La2CuO4 (Cmce): calculated and measured properties

Transverse speed of sound. Measurements give 2.84 km/s (ceramic) and 3.25 km/s (orthorhombic, single crystal, average derived from single-crystal elastic constants, resonant ultrasound). Calculations give 3.03 km/s with r2SCAN meta-GGA.

Volume. Experiment gives 13.58 Å³/atom (diffraction) and 13.63 Å³/atom (diffraction). Calculations give 13.51 Å³/atom with PET-MAD-S 1.6 (machine-learned potential), 13.35 Å³/atom with DFT (PBEsol), 13.94 Å³/atom with PET-OMat-S (machine-learned potential), 13.97 Å³/atom with MACE-MPA-0 (machine-learned potential), 13.69 Å³/atom with r²SCAN+U, 13.51 Å³/atom with r²SCAN+U+rVV10, 13.62 Å³/atom with r2SCAN meta-GGA, 14 Å³/atom with DFT (PBE), 13.96 Å³/atom with SevenNet-l3i5 (machine-learned potential), 13.99 Å³/atom with SevenNet-0 (machine-learned potential), 13.43 Å³/atom with r²SCAN+rVV10 and 13.61 Å³/atom with HSE06 hybrid DFT.

Longitudinal speed of sound. In the lab it is 5.05 km/s (orthorhombic, single crystal, average derived from single-crystal elastic constants, resonant ultrasound) and 5.04 km/s (dense ceramic). Calculations give 5.6 km/s with r2SCAN meta-GGA.